Computed values

## NaNi3F7 (space group Imma)
r2SCAN results
largest spin moment on one atom: 1.770 μB

## AlGaAsP (space group Pmm2), +1.2% biaxial strain in the (010) plane
r2SCAN results
remark: doubtful
mean electron effective mass: 0.36 m_e

## Ta₃Nb₂Ru₅ intermetallic (space group P4/mmm), -2% (110) biaxial strain
PBEsol results
strain normal to the (110) plane: 2.488 %

## indium aluminum gallium phosphide In₃AlGa₂P₆ (space group P31m), +1% (0001) biaxial strain
PBE+D4 results
hole mass (harmonic mean over directions): 0.234 m_e

## CaZnCl4, sheet, on the lattice of CaCdCl4
PBE+D3(BJ) results
electron affinity: 4.12 eV

## TlO4Cl (space group F-43m)
HSE06@PBE results
calculated smallest direct gap: 6.234 eV

## InCu7O4 (space group C2/m), -3% biaxial strain in the (001) plane, other dimensions held
HSE06+D3(BJ) results
calculated band gap: 0.69 eV

## Hf2Zr2CN3 (space group R3m), +1% uniaxial strain along [0001]
PBEsol results
mean transverse strain: -0.265 %

## potassium barium tantalum oxide KBa₂Ta₃O₉ (space group P3̄m1)
WC results
formation energy: -3.05 eV/atom

## potassium scandium mercury fluoride KScHg₂F₈ (space group Cm)
PBE results
mean distance from the Hg site to its 5 nearest neighbours: 2.310 Å

## KMgYN2 (space group P-4m2)
MACE-MPA-0 (machine-learned potential) results
shear modulus (Hill average): 20.69 GPa
Young's modulus (Hill average): 53.53 GPa
elastic constant C11: 94.84 GPa
elastic constant C12: 61.93 GPa
elastic constant C13: 11.54 GPa
elastic constant C33: 60.78 GPa

## Cd₆S₃Se₂Te (space group P3m1)
rev-vdW-DF2 results
formation energy: -0.60 eV/atom

## monoclinic trinickel tetraselenide, +4.5% (010) biaxial strain
PBE results
longest distance from Ni to its first shell of neighbours: 2.778 Å
strain normal to the (010) plane: -3.805 %

## silver bismuth oxide AgBiO₂ (space group R3̄m)
HSE06 results
calculated band gap: 1.84 eV

## tungsten rhenium selenide WReSe₄ (space group P6̄m2)
PBE+D3(BJ) results
volume: 19.6 Å³/atom

## cadmium tungsten molybdenum oxide Cd₂WMoO₈ (space group P2), +2.4% strain applied along the [001] axis
PBE results
volume: 13.1 Å³/atom

## K4LiF5 (space group R-3m)
SevenNet-0 (machine-learned potential) results
remark: without LO-TO splitting
highest zone-center phonon frequency: 396 cm-1

## cesium bismuth bromide perovskite, +3% strain applied along the [11̄00] axis
PBEsol results
lattice constant a: 8.076 Å
lattice constant c: 9.727 Å
density: 4.730 g/cm³
mean distance to the nearest neighbour: 3.024 Å
shortest distance from Cs to its first shell of neighbours: 3.841 Å
longest distance from Cs to its first shell of neighbours: 4.139 Å
experimental value: unstrained Cs3Bi2Br9 (P-3m1): density 4.65 g/cm³; unstrained Cs3Bi2Br9 (trigonal (I), P-3m1): a = 7.969, c = 9.858 Å (300 K, powder XRD)

## InBN₂ (space group Cm)
PBE results
mean electron effective mass: 0.20 m_e

## zirconium tetraiodide (ZrI₄) (space group P2/c)
optB88-vdW results
formation energy: -1.39 eV/atom
experimental value: ZrI4 (phase not stated): formation enthalpy -488.7 kJ/mol (298 K)

## Ti2SSe3, sheet, on the lattice of Sn2SSe3
PBEsol results
electron affinity: 5.32 eV

## ZrCo₂ intermetallic (space group Fd3̄m), +1.5% (001) biaxial strain
PBEsol results
density: 8.666 g/cm³
mean distance to the nearest neighbour: 2.538 Å
shortest distance from Zr to its first shell of neighbours: 2.797 Å
longest distance from Zr to its first shell of neighbours: 2.964 Å
strain normal to the (001) plane: -1.435 %
experimental value: unstrained ZrCo2 (Fd-3m): density 8.46 g/cm³

## Bi₃SbSeTe₅ (space group Cm), +2% (100) biaxial strain
r2SCAN results
calculated smallest direct gap: 0.242 eV

## HCdOBr (space group P6₃mc)
PBEsol results
volume: 16.0 Å³/atom

## Pt₃ReSSe₇ (space group P3m1)
SCAN results
density of states within about 0.4 eV of the Fermi level: 0.336 states/eV per atom

## Cu₄NH (space group P4̄3m)
PBEsol results
lowest optical phonon at the zone centre (negative if imaginary): 68.75 cm⁻¹

## CaGa₂ intermetallic (space group P6₃/mmc), +2% (0001) biaxial strain, out-of-plane dimension fixed
revTPSS results
density of states within about 0.2 eV of the Fermi level: 0.142 states/eV per atom

## SnSiC₂ (space group P3m1), -3% strain applied along the [0001] axis
HSE06@PBE results
calculated smallest direct gap: 3.006 eV

## W3MoS6Se2 (space group Imm2)
PBE+D3(BJ) results
calculated band gap: 0.81 eV

## cadmium mercury selenide CdHg₄Se₅ (space group I4̄m2)
PBE results
formation energy: -0.40 eV/atom

## rock-salt yttrium nitride (space group Fm3̄m)
r2SCAN results
shear modulus (Hill average): 128.4 GPa
Young's modulus (Hill average): 307.8 GPa
elastic constant C11: 335.6 GPa
elastic constant C12: 87.23 GPa
elastic constant C44: 131.3 GPa

## gadolinium lutetium oxide GdLuO₃ (space group P3m1)
MACE-MPA-0 (machine-learned potential) results
lowest optical phonon at the zone centre (negative if imaginary): 91.14 cm⁻¹